Simulation summary

formula & space group & functional & result & measured \\
\hline
Au2ScYSi2 & P-6m2 & r2SCAN & ΔEf -0.86 eV atom⁻¹ & - \\
dicalcium stannate (Ca2SnO4) & Pbam & r2SCAN & m*_DOS,e 0.39 mₑ; electron effective mass in the lightest direction 0.33 mₑ; heaviest principal electron mass 0.46 mₑ; vertical energy gap from the conduction band edge to the next band up 1.55 eV; hole density-of-states effective mass 7.21 mₑ; hole effective mass in the lightest direction 2.16 mₑ & - \\
HgTl2S2 & Pbca & r2SCAN & magnetic moment per atom 0.00 μB/atom & - \\
SrBaGeO4 & Pnma & r2SCAN & m*_DOS,e 0.41 mₑ; electron effective mass in the lightest direction 0.41 mₑ; heaviest principal electron mass 0.42 mₑ; vertical energy gap from the conduction band edge to the next band up 0.98 eV; hole density-of-states effective mass 4.40 mₑ; hole effective mass in the lightest direction 2.17 mₑ & - \\
Tl2AgCuI4 & I-42m & r2SCAN & ε(0) 20.5 & - \\
cubic rubidium hexafluorogermanate & Fm-3m & G0W0 from r²SCAN (with r²SCAN's spin-orbit coupling added) & theoretical smallest direct gap from G0W0 with spin-orbit coupling 11.60 eV; theoretical difference between the direct and fundamental band gaps (G0W0+SOC) 0.00 eV & - \\
2H-cadmium(II) iodide & P-3m1 & r²SCAN+D4 & atomic volume 36.6 Å³/atom & CdI2 (P3m1): volume = 35.47 Å³/atom (diffraction) \\
Ga3Th & Pm-3m & r2SCAN & atomic volume 21.4 Å³/atom & - \\
NiBi2Se & R-3m & r2SCAN & majority-minus-minority spin polarisation of the current 0.0 %; minimum directional plasma frequency 0.96 eV; maximum directional plasma frequency ωp,max 3.77 eV; resistivity–MFP product 28.8 10⁻¹⁶ Ω m²; resistivity–mean free path product along the most favorable axis 20.0 10⁻¹⁶ Ω m²; ρ0λ along the worst transport axis 245.7 10⁻¹⁶ Ω m² & - \\
TaPbSbO6 & P312 & r2SCAN & crystal density 7.62 g/cc; decomposition energy ΔEd (compound minus competing phases) 51 meV per atom; cohesive energy per atom 5.48 eV atom⁻¹ & - \\
K3LiI4 & R3m & r²SCAN+rVV10 & ε(0) 4.6 & - \\
lithium chromite (LiCrO2) & Fd-3m & r²SCAN+U & crystal density 4.34 g/cc; decomposition energy ΔEd (compound minus competing phases) -138 meV per atom & - \\
NbTaSe2Cl2 & P3m1 & r²SCAN+D4 & ΔEf -1.26 eV atom⁻¹ & - \\
Ca(SCN)2 & P-4m2 & r²SCAN, of the electrons alone, at long wavelengths & index of refraction (n) 1.826; optical anisotropy Δn 0.444 & - \\
CuLa3Ge2 & Pnma & r2SCAN & theoretical Eg 0.00 eV & - \\
HgRb2Te2 & C2/m & r²SCAN+rVV10 & ε(0) 7.0 & - \\